Calculated properties

| crystal | symmetry | functional | remark | volume per atom [Å3/atom] | expt. |
|---|---|---|---|---|---|
| monoclinic ZrMnIn₃ | P2/m | PET-OMat-S (machine-learned potential) | not the ground state | 21 | - |
| Ge3Se2Te | P21/m | PBEsol | - | 24 | - |
| trigonal Ga₂BP₃ | P3m1 | PET-OMat-S (machine-learned potential) | - | 18 | - |
| orthorhombic Ni₅Si | Cmmm | PET-OMat-S (machine-learned potential) | - | 11 | - |
| orthorhombic Mn₂Co₃Ge | Cmmm | r²SCAN | - | 12 | - |
| orthorhombic Ru₅Ni₃Ir₃Co | Imm2 | PBEsol | - | 13 | - |
| rhombohedral GeHfO₃ | R3m | r2SCAN+D3(BJ) | - | 14 | - |
| tetragonal Pd₄As | P4̄2₁c | PET-OMat-S (machine-learned potential) | - | 16 | - |
| BiMoN3 | C2/c | PET-MAD-S 1.6 (machine-learned potential) | - | 16 | - |
| monoclinic TeSe₂ | C2/m | rVV10 | - | 29 | - |
| monoclinic V₄Co₃Pd₃ | Pm | PET-OMat-S (machine-learned potential) | - | 13 | - |
| tetragonal MgTaOs₂ | P4/mmm | r²SCAN | - | 15 | - |
| monoclinic GaAl₃N₃As | Pm | PBEsol | - | 13 | - |
| monoclinic Zr₂Ti₃VN₈ | Cm | PET-OMat-S (machine-learned potential) | - | 10 | - |
| orthorhombic NiS₂ (nickel disulfide) | Pnnm | r²SCAN | - | 15 | NiS2 (Pa-3): volume = 15.24 Å³/atom (135 K, diffraction) |
| tetragonal Cr₄Ru | I4/m | PBEsol | - | 12 | - |
| tetragonal Sc₂Ag₃ | I4/mmm | PET-OMat-S (machine-learned potential) | - | 20 | - |
| tetragonal Pt₂Ag₃ | I4/mmm | r²SCAN | - | 16 | - |
| orthorhombic Ti₂PdSiGe | Pmc2₁ | LDA | - | 15 | - |
| cubic Cu₃S₂Cl₂ | I2₁3 | PBEsol | - | 20 | - |
| tetragonal PbCd₄Te₅ | I4/m | r²SCAN | - | 29 | - |
| hexagonal SrNi₂Mg₃ | P6/mmm | r2SCAN-L | - | 20 | - |
| hexagonal SrCa₅Se₆ | P6̄2m | r²SCAN | - | 27 | - |
| monoclinic ZrSn₂S₄Se₂ | C2/m | rVV10 | - | 25 | - |